When OsHCl6 in C2/m is calculated with HSE06+D3, the largest on-site spin moment is 2.047 Bohr magnetons.
When Te incorporated on the I sublattice (TeI) in calcium iodide in R-3m (1 in 24) is calculated with r2SCAN+D3(BJ) (remark: doubtful: differences from other cells or methods may come from unequal k-meshes, smearings or other settings), the largest on-site spin moment is 0.604 Bohr magnetons.
When Ba substituting for Na in NaBiF6 in R-3 (1 in 4) is calculated with r2SCAN+D3(BJ), the largest on-site spin moment is 0.056 Bohr magnetons.
We ran r2SCAN+rVV10 on manganese phosphorus trisulfide in C2/m and found that its largest on-site spin moment is 4.375 Bohr magnetons. When it is measured, the ordered moment is 4.43 μB (monoclinic layered, antiferromagnetic, for Mn, neutron powder diffraction).
When Ba1 Cr1 S2 in P4/nmm is calculated with r2SCAN+rVV10, the largest on-site spin moment is 3.227 Bohr magnetons.
We ran PBEsol+U on plutonium oxyfluoride in P4/nmm and found that its largest on-site spin moment is 4.381 Bohr magnetons.
We ran PBEsol on the (11-20) surface of CsScMnBr6 in P312 (6.8 Å film) and found that its largest on-site spin moment is 4.264 Bohr magnetons.
When a neutral In antisite on the As site (InAs) in ordered In0.5Al0.5As0.5Sb0.5 in P3m1 (36-atom cell) is calculated with r2SCANh, the largest on-site spin moment is 0.267 Bohr magnetons.
We ran PBEsol on Br2 Ca3 Eu1 P2 in Pm and found that its largest on-site spin moment is 6.571 Bohr magnetons and its energy of mixing ΔE_mix (reference states: Eu2PBr and Ca2PBr, both in space group R-3m) is 10.10 meV/atom.
We ran HSE06 on Ba3 Fe1 O9 Ru1 Zn1 in P3m1 (remark: not the ground state) and found that its largest on-site spin moment is 3.045 Bohr magnetons.
We ran HSE06 on a (11-20)-oriented surface of F6 Rh1 Sr1 in R-3m (10.8 Å film) and found that its largest on-site spin moment is 0.687 Bohr magnetons.
We ran HSE06 on a (1 1 0)-oriented surface of Cr1 F6 Na1 Rb2 in Fm-3m (5.9 Å film) and found that its largest on-site spin moment is 2.537 Bohr magnetons.
We ran rMS-RPBEl on the (001) surface of CuTa2O6 in P-1 (11.9 Å film) (remark: not the ground state) and found that its largest on-site spin moment is 0.679 Bohr magnetons.
We ran HISS on a sheet of PtV2Se6 in C2/m (1 layer) and found that its largest on-site spin moment is 1.724 Bohr magnetons.
When Bi1 Fe2 O6 Sc1 in Amm2 is calculated with TASK (remark: not the ground state), the largest on-site spin moment is 4.150 Bohr magnetons.
We ran LDA on Ca4 Hg1 Mn1 O6 in C2/m and found that its largest on-site spin moment is 4.224 Bohr magnetons.
We ran PBEsol on In1 Mn2 O6 Sc1 in R3 and found that its largest on-site spin moment is 3.713 Bohr magnetons.
When Co2 Mg1 O8 V2 in C2/m is calculated with r2SCAN, the largest on-site spin moment is 2.604 Bohr magnetons.
We ran vdW-DF-cx on a (1 0 0)-oriented surface of Mn1 Se4 Si1 Tl2 in I-42m (7.9 Å film) (remark: not the ground state) and found that its largest on-site spin moment is 4.428 Bohr magnetons.
When Br6 Li2 U1 in C2/m is calculated with r2SCAN+SOC, the largest on-site spin moment is 1.995 Bohr magnetons and the largest single-atom μ_orb (magnitude) is 1.057 Bohr magnetons.
When Mo incorporated on the P sublattice (MoP) in Cu1 N2 P1 in I-42d (6.25% Mo) is calculated with HSE06 (remark: doubtful: differences from other cells or methods may come from unequal k-meshes, smearings or other settings), the largest on-site spin moment is 0.562 Bohr magnetons.
We ran LDA+U+SOC on Ruddlesden–Popper NaPrTiO4 and found that its largest on-site spin moment is 1.824 Bohr magnetons and its largest single-atom μ_orb (magnitude) is 3.007 Bohr magnetons.
When the (010) surface of CaMnF6 in C2/m (8.6 Å film) is calculated with vdW-DF-cx, the largest on-site spin moment is 2.575 Bohr magnetons.
When Ag1 Cu1 Fe2 O4 in P-6m2 is calculated with r2SCAN, the largest on-site spin moment is 4.053 Bohr magnetons.
We ran r2SCAN on a (001) film of F8 Ni2 Pt1 (about 8 Å thick (on the ordered crystal's own axes), with Br for the outermost F) and found that its largest on-site spin moment is 1.736 Bohr magnetons.
When NiTi2O5 in Cmcm is calculated with r2SCAN, the largest on-site spin moment is 1.653 Bohr magnetons.
We ran SCAN on Mo substituting for Al in Al2O3 in Pbcn (6.25% Mo) (remark: doubtful: differences from other cells or methods may come from unequal k-meshes, smearings or other settings) and found that its largest on-site spin moment is 2.466 Bohr magnetons.
We ran PBEsol on Co incorporated on the Au sublattice (CoAu) (site 2 of 3) in Au4 Cu1 Ga3 La2 in P-4m2 (1 in 16) (remark: doubtful) and found that its largest on-site spin moment is 0.387 Bohr magnetons.
When Mo3 Ni2 O8 in P63mc is calculated with mTASK, the largest on-site spin moment is 1.759 Bohr magnetons. In experiments on it, the ordered moment is 1.47 μB (hexagonal, polar honeycomb M2Mo3O8 type, single crystal, for Ni, 2 K, single-crystal neutron diffraction).
We ran TASK on the (0001) surface of AmCl3 in P63/m (8.2 Å film) and found that its largest on-site spin moment is 6.246 Bohr magnetons.
When Co1 F5 Y1 in C2/c is calculated with SOGGA11, the largest on-site spin moment is 2.719 Bohr magnetons.
We ran r2SCAN+rVV10 on a (0001)-oriented surface of F6 Mg1 Mn2 in R-3 (5.1 Å film) and found that its largest on-site spin moment is 4.425 Bohr magnetons.